Calculated properties

When potassium pentafluoroaluminate (Cmcm) is calculated with r²SCAN, the cell volume per atom is 16 Å³ per atom. Experiment gives K2AlF5 (P4/mmm) a volume of 16.45 Å³/atom (diffraction).